Calculations on Co2IrTi (P4/mmm, No. 123) with LDA yield a density of states within about 0.2 eV of the Fermi level of 1.067 states/eV per atom and a mean Fermi velocity of 3.146 10⁵ m/s.
Calculations on IrCsS2 (R3m, No. 160) with PBEsol yield an elastic constant C13 of 41.08 GPa, an elastic constant C33 of 109.9 GPa, an elastic constant C44 of 32.11 GPa, a Poisson's ratio (Hill average) of 0.272, a longitudinal speed of sound in a polycrystal of 4.250 km/s and a transverse speed of sound in a polycrystal of 2.377 km/s.
With HSE06, we obtain for IrCu2Al (I4/mmm) a volume of 13.0 Å³ per atom.
With PET-OMat-S (machine-learned potential), we obtain for Al3BP3Sb (P3m1, No. 156) (at 2 gigapascals) (remark: without LO-TO splitting) a top optical phonon of 582 cm⁻¹.
Calculations on SrAl2C2 (P-3m1) with sX-LDA yield a mean electron mass of 0.34 electron masses.
With r2SCAN, we obtain for B7P2Bi3Sb2 (R3m, No. 160) (at 7.5 gigapascals) a volume of 16.2 Å³ per atom.
Calculations on Al4YAg (Immm, No. 71) (at the lattice parameters of MgYAl4) with rVV10 yield a computed band gap of 0.00 eV.
Calculations on H2GaCl5 (P1, No. 1) with rVV10 yield an energy of formation of -0.91 eV per atom.
Calculations on chalcopyrite AlAgSe2 (I-42d, No. 122) with PBEsol yield a volume of 24.0 Å³ per atom. Measurements on it find a volume of 23.83 Å³/atom (diffraction).
Calculations on Cd2SO (Pmc21) with PBEsol yield a volume of 20.1 Å³ per atom.
With HSE06, we obtain for Au3Li2CsBr6 (C2/m, No. 12) a computed smallest direct gap of 3.845 eV.
With r2SCAN, we obtain for Ga4PtIr3 (P4/mmm, No. 123) a computed band gap of 0.00 eV.
With r2SCAN, we obtain for LiKSO4 (I-4) an energy of formation of -2.02 eV per atom.
Calculations on YCo (P21/m) with LDA yield a density of states within about 0.4 eV of the Fermi level of 1.177 states/eV per atom.
Calculations on L12 Rh3Sc with BEEF-vdW yield a volume of 15.3 Å³ per atom. Experimentally, it has a volume of 14.83 Å³/atom (diffraction).
With rVV10, we obtain for AcF2I (P-3m1, No. 164) (under uniaxial strain of -2.4% in the [1-100] direction) an energy relative to the unstrained cell of 3.846 meV/atom and a uniaxial stress, positive in tension of -2.151 GPa.
Calculations on half-Heusler IrNbGe (under uniaxial strain of +3% in the [111] direction) with PBEsol on HSE06 bands+SOC yield an electron mobility at 300 K (mean over directions) of 664.3 cm²/(V s), an electron mobility at 300 K (along the stress) of 696.7 cm²/(V s), an electron mobility at 300 K (across the stress, on average) of 648.1 cm²/(V s), a hole mobility at 300 K (mean over directions) of 131.9 cm²/(V s), a hole mobility at 300 K (along the stress) of 103.8 cm²/(V s) and a hole mobility at 300 K (across the stress, on average) of 146.0 cm²/(V s).
Calculations on Ni2Fe3MnGe2 (Fmmm, No. 69) with HSE06 yield a density of states within about 0.2 eV of the Fermi level of 0.302 states/eV per atom, a spin polarisation near the Fermi level of -4.89 % and a largest spin moment on one atom of 3.922 μB.
Calculations on CuCo2Ta (P4/mmm, No. 123) with SevenNet-l3i5 (machine-learned potential) yield a bulk modulus of 216 GPa.
With GW (G0W0@r²SCAN), we obtain for PbMg2CdTeSSe2 (P1) a computed band gap of 2.73 eV.
With rSCAN, we obtain for InMg7 (Fm-3m, No. 225) an energy of formation of -0.04 eV per atom.
With PET-OMat-S (machine-learned potential), we obtain for PtPdTi6 (Pm-3, No. 200) (+1.5% (110) biaxial strain) a volume of 16.3 Å³ per atom.
Calculations on Cu3Ta (P4/mmm, No. 123) with LDA yield an energy of formation of 0.07 eV per atom.
With MACE-MPA-0 (machine-learned potential), we obtain for In2Al3AsBi4 (R3m) a volume of 33.4 Å³ per atom.